DFT results

Task: estimate the PBEsol result for indium at the zinc position in C<sub>2</sub>PTa<sub>4</sub>Zn (P-6m2, no. 187) (substituted fraction x = 1/4).
Answer: average DOS within approximately ±0.4 eV of the Fermi level 0.331 states/eV per atom

Task: estimate the HSE06 result for a neutral Se-on-Sn antisite in a sheet of ZrSn2Se6 (36-atom cell).
Answer: separation of the outermost nuclei along the surface normal 3.132 Å, average outward relaxation of the first-neighbor shell around the defect -0.072 Å and largest displacement magnitude among host-lattice atoms 0.075 Å

Q: What does HSE06+D3(BJ) give for a neutral Pt vacancy (site 1 of 2) in TiPt4Se10 (P-3m1) (45-atom cell)?
A: The average DOS within approximately ±0.4 eV of the Fermi level is 0.244 states/eV per atom.

Task: estimate the LDA result for a (001)-oriented film of AgMnSnTe<sub>3</sub> (slab thickness of about 9 Å, surface indexed in the ordered cell).
Answer: average DOS within approximately ±0.2 eV of the Fermi level 0.248 states/eV per atom, electron spin polarization in an energy window around E<sub>F</sub> 89.32 % and maximum spin magnetic moment on a single atom 4.175 μ_B

Q: What does r2SCAN give for gallium at the aluminum position (next to 8 Al, 2 Cu and 2 Ti) in AgAl<sub>9</sub>CuTi (P4mm, no. 99) (substituted fraction x = 1/36)?
A: The cell length a is 3.918 Å, the unit cell dimension c is 12.20 Å, the average bond length at the dopant site (12 nearest neighbors) is 2.804 Å and the lattice volume change on a per-atom basis is -0.018 %.

Q: What does HISS give for the (001) surface plane of K2NiF4-type potassium tetrafluorozincate (13.0 Å thick film)?
A: The calculated bandgap energy is 7.23 eV.

Task: estimate the r2SCAN-L result for Cr2Fe5 (I4/mmm).
Answer: calculated bandgap energy 0.00 eV

Q: What does BEEF-vdW give for a neutral aluminum-on-yttrium antisite (6-fold site) in Al<sub>2</sub>Y<sub>3</sub> (P4/mbm, no. 127) (30-atom supercell, Y-rich conditions) (remark: doubtful: it includes the strain energy of another functional's geometry)?
A: The ΔE<sub>f</sub> is 2.21 eV.

Task: estimate the HSE06 result for the (10-10) surface plane of niobium (Nb) (P6<sub>3</sub>/mmc, no. 194) (14.1 Å thick film).
Answer: E<sub>vac</sub> − E<sub>F</sub> 3.85 eV
In experiments on Nb (bcc, Im-3m), the work function is 4.3 eV.

Task: estimate the TM result for ruthenium at the iron position in Al<sub>2</sub>Fe<sub>2</sub>Ir<sub>2</sub>MnTi (P-4m2, no. 115) (substituted fraction x = 1/8).
Answer: average DOS within approximately ±0.4 eV of the Fermi level 0.440 states/eV per atom, electron spin polarization in an energy window around E<sub>F</sub> 87.46 %, total spin magnetic moment of the cell 12.01 μ_B and maximum spin magnetic moment on a single atom 2.800 μ_B

Task: estimate the EAM (force field) result for Ag<sub>4</sub>PtTi<sub>7</sub> (C2/m, no. 12) (remark: doubtful: it relaxed to a cell whose proportions differ from the given one's by over 8%).
Answer: aggregate shear-wave velocity V<sub>S</sub> 1.972 km s⁻¹ and Debye temperature from elastic constants 255.2 K

Q: What does PBEsol+DMFT give for a (100)-oriented film of CoNi<sub>4</sub>Pt<sub>2</sub> (thickness ≈ 8 Å, indices referred to the ordered cell, Au substituted for the outermost Pt)?
A: The maximum dynamically screened moment of a d shell in the paramagnetic state is 1.677 μ_B and the instantaneous d-shell moment (maximum over sites) is 1.896 μ_B.

Task: estimate the LDA result for a neutral chlorine vacancy (site 2 of 2) in Cl<sub>6</sub>In<sub>2</sub>KLa (R3, no. 146) (pure-element reservoirs, 30-atom supercell) (remark: doubtful: it includes the strain energy of another functional's geometry).
Answer: ΔE<sub>f</sub> 4.18 eV

Task: estimate the HISS result for niobium at the lanthanum position in rhombohedral lanthanum aluminate (substituted fraction x = 1/8) (remark: doubtful).
Answer: calculated largest energy gap near the Fermi level 3.202 eV
When undoped LaAlO3 (R-3c) is measured, the band gap is 5.6 eV (single crystal, optical measurement).

Q: What does r2SCANh give for Cd<sub>2</sub>PSb<sub>3</sub>Sn<sub>2</sub> (C2, no. 5)?
A: The calculated bandgap energy is 0.39 eV.

Q: What does r2SCAN give for PbTe<sub>2</sub> (Pa-3, no. 205)?
A: The E<sub>f</sub> is -0.29 eV/atom.

Task: estimate the r2SCAN result for a neutral cadmium-on-mercury antisite in Cd<sub>2</sub>HgMgSe<sub>4</sub> (Pmm2, no. 25) (pure-element reservoirs, 32-atom supercell).
Answer: ΔE<sub>f</sub> -1.05 eV

Task: estimate the HSE12s result for tungsten at the molybdenum position in a sheet of Cu<sub>2</sub>MoSe<sub>4</sub> (substituted fraction x = 1/4).
Answer: calculated largest energy gap near the Fermi level 1.689 eV and calculated ε(lowest unoccupied) − ε(highest occupied) 1.689 eV

Q: What does PET-OMat-S (machine-learned potential) give for a neutral zinc-on-niobium antisite in Nb<sub>2</sub>Rh<sub>9</sub>Zn (P4/mmm, no. 123) (pure-element reservoirs, 48-atom supercell)?
A: The ΔE<sub>f</sub> is 1.73 eV.

Task: estimate the PET-OMAD-S (machine-learned potential) result for phosphorus at the tellurium position (site 1 of 2) in As<sub>2</sub>Sc<sub>6</sub>SeTe<sub>3</sub> (P-1, no. 2) (substituted fraction x = 1/9).
Answer: energy of substitution -0.56 eV

Q: What does HSE12 give for LaSeSn (P4/nmm, no. 129)?
A: The calculated bandgap energy is 0.00 eV.

Q: What does GAM give for Cu<sub>2</sub>InRh (I-4m2, no. 119)?
A: The average DOS within approximately ±0.2 eV of the Fermi level is 0.346 states/eV per atom and the mean Fermi speed is 7.393 10⁵ m/s.

Q: What does PBEsol give for a neutral sulfur vacancy (6-fold site) in a sheet of SSb<sub>2</sub>Te<sub>2</sub> (pure-element reservoirs, 40-atom supercell)?
A: The ΔE<sub>f</sub> is 1.75 eV.

Task: estimate the PBEsol result for Re substituting for Si (site 3 of 3) in HP2-SiS2 (P21/c) (1 in 12).
Answer: total spin magnetic moment of the cell 1 μ_B and maximum spin magnetic moment on a single atom 0.462 μ_B

Task: estimate the PBEsol result for a neutral Mg-on-Al antisite (site 1 of 3) in Mg5Al9 (R-3m) (56-atom cell).
Answer: average DOS within approximately ±0.4 eV of the Fermi level 0.416 states/eV per atom

Task: estimate the r2SCAN result for selenium at the antimony position in Al<sub>3</sub>InP<sub>2</sub>Sb<sub>2</sub> (Cmm2, no. 35) (substituted fraction x = 1/8).
Answer: cell length a 8.252 Å, b 8.344 Å, unit cell dimension c 5.939 Å, average bond length at the dopant site (4 nearest neighbors) 2.598 Å and lattice volume change on a per-atom basis -1.423 %

Task: estimate the HSE06 result for vanadium ditelluride (VTe<sub>2</sub>) (P-3m1, no. 164).
Answer: average DOS within approximately ±0.4 eV of the Fermi level 0.407 states/eV per atom, electron spin polarization in an energy window around E<sub>F</sub> 39.43 % and maximum spin magnetic moment on a single atom 1.935 μ_B

Task: estimate the PBEsol result for cubic strontium titanate.
Answer: Hill shear modulus 117.7 GPa, E<sub>Hill</sub> 291.7 GPa, elastic tensor component C<sub>11</sub> 350.6 GPa, elastic tensor component C<sub>12</sub> 103.8 GPa, elastic tensor component C<sub>44</sub> 114.1 GPa and ν<sub>VRH</sub> 0.239
When it is measured, the shear modulus is 116.8 GPa, the Young's modulus is 285 GPa, the C11 is 315.6 GPa (cubic, single crystal, 298 K), the C12 is 104 GPa (cubic perovskite, resonant ultrasound spectroscopy), the C44 is 123 GPa (cubic, single crystal) and the Poisson's ratio is 0.237.

Q: What does r2SCAN give for Sn substituting for As in chalcopyrite MgSiAs2 (I-42d) (1 in 32)?
A: The total spin magnetic moment of the cell is 1 μ_B and the maximum spin magnetic moment on a single atom is 0.200 μ_B.

Q: What does PBEsol give for zinc indium sulfide (ZnIn<sub>2</sub>S<sub>4</sub>) (P-42m, no. 111)?
A: The average volume per atom is 23.4 Å3/atom.
In the lab, ZnIn2S4 (R3m) shows a volume of 22.65 Å³/atom (diffraction).

Task: estimate the r2SCAN result for a neutral As-on-In antisite (site 2 of 3) in In3Al3P2As4 (P3m1) (48-atom cell).
Answer: calculated largest energy gap near the Fermi level 0.526 eV and calculated ε(lowest unoccupied) − ε(highest occupied) 0.526 eV

Task: estimate the HSE06 result for the (100) surface of CeCuOS (P4/nmm) (3.8 Å film).
Answer: conduction band minimum below the vacuum level 2.77 eV